Calculated properties

Formula  Symmetry  Case  Theory  Remark  Result  experiment
CoRuNi4Zn2C2  I4/mmm  -  DFT-HSE06  -  volume per atom 10.7 Å³ per atom  -
KInP2S7  C2, No. 5  at a pressure of 2 GPa  DFT (LDA)  -  volume per atom 21.8 Å³ per atom  KInP2S7 (C2) at ambient pressure: volume = 24.74 Å³/atom (diffraction)
Pt2S3  R-3m, No. 166  at a pressure of 3 GPa  MVS  -  N(E) within ~0.2 eV of EF 0.206 states/eV per atom  -
α-Mg2C3  -  -  AM05  -  strong-absorption onset (α = 10 μm⁻¹) 2.938 eV; power reflection coefficient at 589 nm 23.76 %; index of refraction at 589 nm 2.902; optical constant k at λ = 589 nm 0.000; index of refraction at 193 nm 1.829; optical constant k at λ = 193 nm 0.796  -
ScCo2Sn  P4/mmm, No. 123  P4/mmm-ordered, unlike-pair fraction 33%  DFT-PBEsol  doubtful: the k-mesh, or the interpolation on it, may be too coarse  maximum local spin moment 0.520 μB  ScCo2Sn (Fm-3m): ordered moment = 0.55 μB (for Co, magnetization at 5 K)
La2Ru2CPb2  C2/m, No. 12  -  DFT-r2SCAN  -  shortest C–X distance (X in the first shell) 1.856 angstrom; distance from carbon to the furthest atom in its first coordination sphere 1.856 angstrom  -
Ca2RuBiO6  C2/m, No. 12  -  MS-B86bl  doubtful: it includes the strain energy of another functional's geometry  enthalpy of formation -1.68 eV per atom  -
K3BiAs6Se12  P-3  -1% uniaxial strain along [1-100]  DFT-r2SCAN  -  volume per atom 29.9 Å³ per atom  -